With r2SCAN+rVV10, we obtain for magnesium germanium nitride [R3m] (remark: doubtful: it includes the strain energy of another functional's geometry) a formation enthalpy of -0.59 eV atom⁻¹.
Calculations on arsenopyrite-type RuAsS with PBEsol yield a Voigt–Reuss–Hill shear modulus of 112.1 GPa, a Young's modulus E in the Hill approximation of 276.6 GPa, a ν_VRH of 0.234, a longitudinal acoustic velocity (polycrystalline average) of 6.681 km s⁻¹ and an aggregate shear-wave velocity VS of 3.936 km s⁻¹.
With PBEsol, we obtain for Al2PAs [P3m1] (+2.4% biaxial strain in the (0001) plane) an εzz (z normal to the (0001) plane) of -1.166 %.
With PBE, we obtain for tungsten (-3% (001) biaxial strain, out-of-plane dimension fixed) a ħω_p,c of 8.397 eV, a mean ρ0 × λ over crystal directions of 7.020 10⁻¹⁶ Ω m², a bulk resistivity × MFP, basal plane of 6.966 10⁻¹⁶ Ω m² and a ρλ figure of merit for c-axis transport of 7.129 10⁻¹⁶ Ω m². Measurements on W (Im-3m) find a product of resistivity and mean free path of 10.1 10⁻¹⁶ Ω m² (film, by Fuchs' model, Fuchs-Sondheimer fit of resistivity against thickness). Measurements on unstrained W (Im-3m) find a plasma energy of 6.4 eV.
With PBEsol, we obtain for fluorite calcium fluoride ((001) plane strained biaxially by -0.5%) a lowest Γ-point phonon frequency excluding acoustic modes (imaginary reported as negative) of 258.9 cm⁻¹, an orientation-averaged phonon thermal conductivity at 300 K of 10.34 W/mK, an in-plane (⊥ c) lattice thermal conductivity at 300 K of 10.41 W/mK, a lattice thermal conductivity in the c direction at 300 K of 10.21 W/mK and an isotropic average of the lattice thermal conductivity tensor at 300 K in the absence of isotopic disorder of 10.39 W/mK. In experiments on unstrained CaF2 (Fm-3m), the thermal conductivity is 9.7 W/(m K) (Kodak Irtran 3) and the thermal conductivity is 9.7 W/(m K). In experiments on unstrained CaF2 (fluorite, Fm-3m), the thermal conductivity is 9.71 W/(m K).
With PET-OMAD-S (machine-learned potential), we obtain for indium sulfide [Cc] a Voigt–Reuss–Hill shear modulus of 12.49 GPa, a Young's modulus E in the Hill approximation of 31.36 GPa, a ν_VRH of 0.256, a longitudinal acoustic velocity (polycrystalline average) of 2.993 km s⁻¹, an aggregate shear-wave velocity VS of 1.715 km s⁻¹ and a θD from elastic constants of 192.8 K.
With PBE0@PBE, we obtain for cubic boron arsenide (at 12 GPa) a calculated min. direct gap of 4.836 eV. Experimentally, BAs (zinc blende, F-43m) at ambient pressure has a smallest direct gap of 4.12 eV (300 K, spectroscopic ellipsometry).
Calculations on CdCSe3 [R-3c] with PBEsol yield a V/N of 22.9 Å³ per atom.